We ran r2SCAN on NiCo2Ge2 (P4/mbm) (at 5 GPa) and found that its cell volume per atom is 12 Å^3/atom.

We ran r2SCAN on ScZrP2 (R-3m) (-1.2% uniaxial strain along [0001]) and found that its cell volume per atom is 19 Å^3/atom.

We ran r2SCAN on Sc4PTeSeS (P2/m, #10) and found that its cell volume per atom is 20 Å^3/atom.

When Mn2C (I4/mcm, #140) is calculated with MACE-MPA-0 (machine-learned potential), the cell volume per atom is 8 Å^3/atom.

We ran SevenNet-l3i5 (machine-learned potential) on TiCoCu (I4mm, #107) and found that its cell volume per atom is 13 Å^3/atom.

When Zn2Hg4SSe5 (P3m1, #156) is calculated with PET-MAD-S 1.6+D3(BJ) (machine-learned potential), the cell volume per atom is 26 Å^3/atom.

We ran PBEsol on Ni2PdSn2 (P3m1, #156) and found that its cell volume per atom is 16 Å^3/atom.

We ran rigid-ion Morse (force field) on ordered Ba2.5Sr0.5Ti2O7 (Amm2, #38) (at 4.5 GPa) and found that its cell volume per atom is 14 Å^3/atom.

We ran MACE-MPA-0 (machine-learned potential) on LuV2 (P6/mmm) (remark: doubtful: it relaxed to a cell whose proportions differ from the given one's by over 8%) and found that its cell volume per atom is 19 Å^3/atom.

We ran HSE06 on Cu3GaTe4 (I-42m, #121) and found that its cell volume per atom is 26 Å^3/atom.

When Mo4AlGeC2 (P-6m2, #187) is calculated with HSE06, the cell volume per atom is 13 Å^3/atom.

We ran PET-OMat-S (machine-learned potential) on Pt7In3 (C2/m) (at 10 GPa) and found that its cell volume per atom is 16 Å^3/atom.

We ran MEAM (force field) on MnFe8Ni3 (Pmmm, #47) (at 5 GPa) and found that its cell volume per atom is 11 Å^3/atom.

When Sc4RuFe (I422, #97) (at 4 GPa) is calculated with HSE06, the cell volume per atom is 18 Å^3/atom.

We ran rev-vdW-DF2 on VF4 (P21/c, #14) (no spin) and found that its cell volume per atom is 12 Å^3/atom. When VF4 (P21/c) is measured, the volume is 12.83 Å³/atom (diffraction).

We ran PET-OMAD-S (machine-learned potential) on N-Nb2O5 (C2/m, #12) and found that its cell volume per atom is 14 Å^3/atom. Measurements on Nb2O5 (C2/c) find a volume of 11.91 Å³/atom (diffraction).